First-principles data

Task: estimate the DFT (r2SCAN) result for rock-salt YbS (space group Fm-3m) (remark: without LO-TO splitting).
Answer: highest Γ-point phonon frequency 226 cm⁻¹
In the lab, it shows a zone-centre TO phonon of 203 cm⁻¹ (77 K, IR).

Task: estimate the DFT (LDA) result for calcite-type MnCO3 (remark: in its own antiferromagnetic order).
Answer: net spin moment 0.00 Bohr magnetons per atom

Q: What does PBE0 give for CoSb3 skutterudite?
A: The computed Eg^dir is 1.33 eV.
As measured, it has a band gap of 0.04 eV (skutterudite, p-type, low-temperature quantum oscillations, Shubnikov-de Haas).

Task: estimate the optB88-vdW result for orthorhombic Sb2S3.
Answer: formation enthalpy -0.33 eV atom⁻¹
Experiment gives it a formation enthalpy of -36 kcal/mol, or -0.312 eV/atom (298 K).

Task: estimate the r2SCANh result for NiAs-type AuSn.
Answer: formation enthalpy -0.11 eV atom⁻¹
In experiments on it, the formation enthalpy is -30.51 kJ/mol (273 K, liquid-metal solution calorimetry).

Q: What does HSE06+D3 give for FeSO4 (space group Pnma) (remark: D3 may have made this false)?
A: The V/N is 11.7 Å^3/atom.
In the lab, it shows a volume of 11.81 Å³/atom (293 K, diffraction).

Q: What does optB88-vdW give for α-Hf?
A: The V/N is 22.1 Å^3/atom.
When it is measured, the volume is 22.38 Å³/atom (diffraction).

Task: estimate the r2SCAN0 result for double perovskite Cs2NaBiCl6.
Answer: computed energy gap 5.68 eV
As measured, it has an optical gap of 3.42 eV (UV-vis absorption).